Computed values

LaCo2As2 [#139] by DFT-r2SCAN → density 7.82 g/cm³, energy above competing phases 59 meV/atom, cohesive energy 4.58 eV/atom, states at Fermi level 0.52 per eV per atom
LiNbO3-type zinc metatitanate [#161] by DFT-r2SCAN → shear modulus 79 GPa, Young's modulus 208 GPa
Ta6NiOs [#200], (312) slab, ISPIN = 1 by DFT-r2SCAN → surface energy 3.0 J/m²
Ba2YInO5 [#46], (010) slab by DFT-r2SCAN → surface energy 1.0 J/m²
LiBe2BO4 [#62] by DFT-r2SCAN → volume 7 Å³ per atom
Ni4Pt3 [R-3m], (0001) surface by DFT-r2SCAN → surface energy 1.0 J/m²
AuRh2S4 [#10] by r2SCAN+rVV10 (remark: the magnetic order is undecided) → largest atomic moment 0.15 μB, magnetisation 0.00 T, size of the spin polarisation at Fermi level 0.00 %, lead of parallel spins over the best other order -1 meV per magnetic atom
Na8Ba3SrMg4(PO4)8 [#2] by DFT-r2SCAN → density 3.82 g/cm³, energy above competing phases 2 meV/atom, cohesive energy 5.33 eV/atom
stannite Ag2CdGeSe4 by HSE06 with spin-orbit coupling → computed band gap 0.8 eV
YTc4Ge2 [#136] by DFT-r2SCAN → volume 16 Å³ per atom
copper indium selenide [#55] by r2SCAN+rVV10 → bulk modulus 54 GPa; vs experiment: CuInSe2 (I-42d): bulk modulus 72 GPa (X-ray diffraction in a diamond anvil cell)
InAl4Sb4As [#160] by r2SCAN+rVV10 → magnetic moment 0.0 μB per atom